| formula | symmetry | case | method | remark | calculated band gap E<sub>g</sub> [eV] | experimental value |
|---|---|---|---|---|---|---|
| wurtzite cadmium monosulfide | P6<sub>3</sub>mc, No. 186 | - | GGA-PBE | - | 1.10 | band gap 2.4 eV (bulk) |
| TaSiC2 | P63mc | +3.6% biaxial strain in the (0001) plane, other dimensions held | GGA-PBEsol | - | 0.00 | - |
| epsilon-gallium monoselenide | - | +2.4% strain along the [11-20] axis, no transverse cell relaxation | HSE06@PBE | - | 1.26 | unstrained GaSe (P-6m2): band gap 2.03 eV (300 K, quoted from Bube 1960) |
| ruthenium titanium silicide RuTiSi<sub>4</sub> | R-3m, No. 166 | - | GGA-PBEsol | - | 0.00 | - |
| Mn-Fe-Al compound MnFe<sub>2</sub>Al | I4/mmm, No. 139 | biaxial ε<sub>∥</sub> = -0.75%, (100) plane | GGA-PBE | doubtful: the gap is so narrow that the bands may be crossed or inverted | 0.04 | - |
| Pt<sub>3</sub>TeO<sub>6</sub> | R3, No. 146 | - | B3LYP | - | 0.70 | - |
| Ba<sub>6</sub>GeN<sub>2</sub>Te | P-6m2, No. 187 | biaxial ε<sub>∥</sub> = +1%, (0001) plane | HSE06@PBE | doubtful: the k-points may have missed a band edge, or a crossing of bands | 0.73 | - |
| ditantalum pentoxide | Pmmn, No. 59 | biaxial ε<sub>∥</sub> = -1%, (100) plane | GGA-PBEsol | - | 2.09 | unstrained Ta2O5 (Amm2): band gap 4.0 eV (powder, diffuse reflectance) |